{"formula": "low cristobalite (silicon(IV) oxide)", "case": "[001]–[110] shear strain: +3%", "experiment": "SiO2 (amorphous): electron mass = 0.5 m_e (film, tunnelling effective mass, thermally grown thin oxide, Fowler-Nordheim tunnelling)", "xc": "PBEsol+D3", "effective mass of electrons [m0]": 0.60}
{"formula": "Ca2SnS2Se2", "sg": "I4/mmm, no. 139", "xc": "PBEsol", "volume [Å3/atom]": 25.6}
{"formula": "Sc3GaAl4N8", "sg": "Cm, no. 8", "case": "biaxially strained by -1% in the (010) plane", "xc": "PBEsol", "effective mass of electrons [m0]": 0.34}
{"formula": "PbO", "sg": "Pm-3m", "experiment": "PbO (P4/nmm): volume = 19.67 Å³/atom (182 K, diffraction)", "xc": "PBEsol", "volume [Å3/atom]": 15.7}
{"formula": "La4Ru4AlGa", "sg": "C2, no. 5", "case": "biaxially strained by -1.2% in the (100) plane", "xc": "AM05", "density of states within about 0.2 eV of the Fermi energy [states/eV per atom]": 0.541}
{"formula": "Y6PdIn2", "sg": "P-62m, no. 189", "case": "[1-100]–[11-20] shear strain: +3.6%", "xc": "r2SCAN", "density of states within about 0.2 eV of the Fermi energy [states/eV per atom]": 1.375, "E_strain [meV/atom]": 2.681, "shear component of the stress tensor [GPa]": 0.864}
{"formula": "anosovite-type tritantalum pentanitride", "experiment": "volume = 12.73 Å³/atom (diffraction)", "xc": "PET-OMat-S+D3(BJ) (machine-learned potential)", "volume [Å3/atom]": 12.8}
{"formula": "cobalt sesquioxide", "sg": "Cmcm, no. 63", "xc": "PBEsol", "remark": "not the ground state", "volume [Å3/atom]": 8.4}